DFT results

[PET-OMAD-S (machine-learned potential)] double perovskite Ba2YNbO6, (001) in-plane biaxial strain of +2.4%, no out-of-plane cell relaxation (remark: without LO-TO splitting): highest zone-center phonon frequency = 746 cm⁻¹ [observed: unstrained Ba2YNbO6 (Fm-3m): highest zone-centre phonon = 806 cm⁻¹ (powder, Raman)]
[DFT-r2SCAN] MgTa2O6 (space group C2/m): mean distance from the Ta site to its 5 nearest neighbours = 1.965 Å
[DFT-HSE06] Ti3CoPt2Si3 (space group P3m1): density of states within about 0.2 eV of the Fermi level = 0.326 states/eV per atom
[SevenNet-0 (machine-learned potential)] Y2Hf2Ni3 (space group R-3m): bulk modulus = 78 GPa
[DFT-r2SCAN] TiNb5Ga2C2 (space group Amm2): volume = 14.7 Å³ per atom
[DFT-r2SCAN] VNiCoGa (space group F-43m): formation energy = -0.30 eV per atom
[SevenNet-l3i5 (machine-learned potential)] CdSnP2 (space group P-4m2): lowest optical phonon at the zone centre (negative if imaginary) = 62.35 cm⁻¹
[MACE-MPA-0 (machine-learned potential)] LuPtSi (space group I41md): shear modulus (Hill average) = 28.92 GPa, Young's modulus (Hill average) = 80.18 GPa, elastic constant C11 = 131.7 GPa, elastic constant C12 = 92.93 GPa, elastic constant C13 = 118.0 GPa, elastic constant C33 = 187.0 GPa
[rigid-ion Morse (force field)] B3 ZnO, [110], [001] shear strain component = +3.38%: energy relative to the unstrained cell = 2.865 meV/atom, shear stress = 2.335 GPa
[DFT (LDA)] Mo2As3 (space group C2/m), +1.6% biaxial strain in the (001) plane: density of states within about 0.2 eV of the Fermi level = 0.440 states/eV per atom
[DFT-HSE06] Sn2AlTaO6 (space group R-3), at the lattice parameters of Ge2AlTaO6: calculated band gap = 1.82 eV
[B1WC] Cs3Cu2Cl3IBr (space group I-4m2): calculated smallest direct gap = 2.848 eV